HSE06 hybrid DFT run on Pb2Y2ZnW2O12 in R-3 finished: computed band gap = 3.72 eV
mBJ run on ordered Zn0.5Cd0.5Se2 in #14 finished: computed direct band gap = 1.854 eV
AM05 run on CoAg3 in #221 finished: largest atomic spin magnetic moment = 1.555 Bohr magnetons, Poisson's ratio (Voigt–Reuss–Hill average) = 0.362, aggregate compressional wave velocity V_P = 4.165 km/s, polycrystalline shear wave velocity = 1.937 km/s, θ_D^el = 262.1 K
HSE06 hybrid DFT run on SrBa3Ti4O12 in #38 finished: computed band gap = 3.28 eV
r²SCAN+D3(BJ) run on Ta2PdS6 in C2/m, -1.5% biaxial strain in the (001) plane finished: a-axis length = 11.65 Å, unit-cell parameter b = 3.228 Å, lattice constant c = 9.957 Å, ρ_calc = 6.460 g/cc, mean NN distance = 2.396 Å, shortest Ta–neighbor distance in the first coordination shell = 2.468 Å [lab value: Ta2PdS6 (C2/m): a = 11.787, b = 3.272, c = 9.971 Å (diffraction, on the paper's own axes)]
r2SCAN meta-GGA run on Sr3Zn4Si2 in #12, +2.25% biaxial strain parallel to (001) finished: a-axis length = 11.97 Å, unit-cell parameter b = 4.410 Å, lattice constant c = 8.677 Å, ρ_calc = 4.284 g/cc, mean NN distance = 2.753 Å, shortest Sr–neighbor distance in the first coordination shell = 3.262 Å
PET-OMat-S (machine-learned potential) run on Cu3IrCd8 in #221, in the unit cell of Cu3IrIn8 finished: VRH shear modulus G = 15.56 GPa, E_Hill = 42.83 GPa, elastic modulus C11 = 79.06 GPa, elastic modulus C12 = 46.97 GPa, elastic modulus C44 = 15.25 GPa, Poisson's ratio (Voigt–Reuss–Hill average) = 0.376
HSE06 hybrid DFT run on Pb2Sn2MgCdSe6 in #5 finished: computed direct band gap = 0.918 eV
vdW-DF-C09 run on Ba2CdO3 in #139 (remark: doubtful) finished: directionally averaged hole effective mass (harmonic mean) = 0.964 m0
rMS-RPBEl run on ZnMn2TiO6 in #146, +1.5% biaxial strain parallel to (0001) finished: magnetic moment per atom = 0.20 μB per atom
HSEsol run on TaNbPdTe6 in #8 finished: average DOS within approximately ±0.2 eV of the Fermi level = 0.213 states/eV per atom
GW (G0W0@r²SCAN) run on KAlSe2 in #122, pressure: 8 GPa finished: computed band gap = 4.50 eV
SevenNet-l3i5 (machine-learned potential) run on Yb2PdPtSb2 in #115 finished: elastic modulus C44 = 24.70 GPa, Poisson's ratio (Voigt–Reuss–Hill average) = 0.346, aggregate compressional wave velocity V_P = 3.267 km/s, polycrystalline shear wave velocity = 1.584 km/s, θ_D^el = 183.1 K
r²SCAN+D3(BJ)-ATM+SOC run on TaWSSe3 in #164, pressure: 8 GPa finished: average DOS within approximately ±0.4 eV of the Fermi level = 0.314 states/eV per atom
PET-OMAD-S (machine-learned potential) run on Ba4AgAuO6 in #63 finished: V/N = 17.9 Å3/atom [lab value: volume = 18.22 Å³/atom (diffraction)]
DFT (PBEsol) run on Cs2RbCoO6 in #225 finished: V/N = 18.7 Å3/atom
DFT (PBEsol) run on TiSnS4 in I-4 (remark: without LO-TO splitting) finished: maximum zone-center phonon frequency (no LO-TO splitting) = 421 cm⁻¹
DFT-LDA run on Mg3Pt3Al2 in #71, in the unit cell of Mg3Pt3Zn2 finished: average DOS within approximately ±0.2 eV of the Fermi level = 0.351 states/eV per atom
r2SCAN meta-GGA run on Ru3CoNiAl5 in #99, pressure: 8 GPa finished: relative change in volume ΔV/V_0 = -3.581 %
r2SCAN meta-GGA run on AlGeTaO6 in #102 finished: electron band mass = 0.75 m0
PBEsol+D3(BJ) run on Li5NBr2 in #71 finished: formation energy from the elements = -1.24 eV atom⁻¹
DFT-LDA run on Bi4STe5 in Cm (remark: doubtful: it includes the strain energy of another functional's geometry) finished: formation energy from the elements = -0.24 eV atom⁻¹
HISS run on Zr4C2SbS in #187 finished: V/N = 16.4 Å3/atom
DFT (PBEsol) run on AgPt7 in #166 finished: formation energy from the elements = 0.00 eV atom⁻¹
SOGGA run on Li2Ga2SiS6 in #9 finished: computed direct band gap = 2.492 eV
MEAM (force field) run on Fe2Ni in #63 (remark: doubtful: it relaxed to a cell whose proportions differ from the given one's by over 8%) finished: V/N = 11.6 Å3/atom
DFT-LDA run on NaZnPbSb in #216, in the unit cell of NaHgPbSb finished: computed band gap = 0.00 eV
MACE-MPA-0 (machine-learned potential) run on MgSc2SnO in #123 finished: bulk modulus B_0 = 71 GPa
r2SCAN meta-GGA run on SrAuIn3 in #107 finished: formation energy from the elements = -0.57 eV atom⁻¹
DFT (PBEsol) run on Fe4IrAl5 in P4/mmm, +0.8% biaxial strain in the (001) plane finished: a-axis length = 2.906 Å, lattice constant c = 14.21 Å, ρ_calc = 7.617 g/cc, mean NN distance = 2.486 Å, shortest Al–neighbor distance in the first coordination shell = 2.469 Å, longest Al–X distance (X = first-shell neighbor) = 3.126 Å
DFT (PBEsol) run on α-quartz SiO2, sheared by +3.6% between the [11-20] and [0001] axes finished: median photon energy hν for optical transitions = 12.79 eV, strain energy E_s = 2.743 meV/atom, shear stress = 1.874 GPa
DD-r²SCANH run on C7H5IO2 in #4 finished: computed direct band gap = 4.335 eV